{"compound": "sodium cobalt oxide (NaCoO₂)", "space_group": "Pmmn", "method": "PBE", "net magnetic moment μ [μ_B/atom]": 0.50}
{"compound": "WV3S4Te4", "space_group": "P3m1", "method": "rVV10", "net magnetic moment μ [μ_B/atom]": 0.23}
{"compound": "ScFeGe", "space_group": "P-62m", "system": "+1.6% axial strain in the [0001] direction", "method": "AM05", "net magnetic moment μ [μ_B/atom]": 0.60}
{"compound": "Cr₂FeCoO₆", "space_group": "R3", "system": "(11-20) biaxial strain, ε = +1%", "method": "PBEsol", "net magnetic moment μ [μ_B/atom]": 1.07}
{"compound": "Hf₂Nb₂CrN₅", "space_group": "I4/mmm", "system": "(001) biaxial strain, ε = -1.2%", "method": "r2SCAN", "net magnetic moment μ [μ_B/atom]": 0.26}
{"compound": "CaMn2As2", "space_group": "P-3m1", "method": "revPBE", "net magnetic moment μ [μ_B/atom]": 0.00}
{"compound": "Ag6MnO4", "space_group": "P63mc", "method": "PBEsol", "net magnetic moment μ [μ_B/atom]": 0.17}
{"compound": "CoPt₄Ni₃", "space_group": "P4mm", "method": "PBEsol", "net magnetic moment μ [μ_B/atom]": 0.68}
{"compound": "RuCoIr", "space_group": "I4mm", "method": "PBEsol", "remark": "doubtful", "net magnetic moment μ [μ_B/atom]": 0.29}
{"compound": "CrNbN₂", "space_group": "P-6m2", "system": "moments aligned ferromagnetically", "method": "PBEsol", "net magnetic moment μ [μ_B/atom]": 0.13}
{"compound": "Ba₃Cr₂O₆", "space_group": "I4/mmm", "method": "r2SCAN", "net magnetic moment μ [μ_B/atom]": 0.55}
{"compound": "NiFe", "space_group": "Pm-3m", "method": "PBE", "net magnetic moment μ [μ_B/atom]": 1.76, "observed": "Fe0.5Ni0.5 (alloy, Fm-3m): saturation moment per atom 1.65 μB (magnetisation)"}
{"compound": "NaTiSSe", "space_group": "Pmm2", "method": "LDA", "net magnetic moment μ [μ_B/atom]": 0.19}
{"compound": "ThCr2Si2-type Co₂TlS₂", "method": "PBE", "net magnetic moment μ [μ_B/atom]": 0.35, "observed": "net moment 0.328 μB/atom (from the saturation magnetisation)"}
{"compound": "WVS₂Te₂", "space_group": "P3m1", "method": "r²SCAN+rVV10", "net magnetic moment μ [μ_B/atom]": 0.15}
{"compound": "Mo₃FeN₄", "space_group": "P2/m", "method": "PBE", "net magnetic moment μ [μ_B/atom]": 0.33}